AlBaGeH [#156], -1.6% uniaxial strain parallel to [0001] | DFT-PBEsol | length of lattice vector a 4.342 angstrom | lattice constant c 5.021 angstrom | ρ_calc 4.820 g cm⁻³ | mean nearest-neighbor separation 2.148 angstrom | distance from hydrogen to the closest atom in its first coordination shell 1.739 angstrom | distance from H to its farthest first-shell neighbor 1.739 angstrom; vs measured: unstrained AlBaGeH (P3m1): a = 4.344 Å (295 K, powder X-ray diffraction)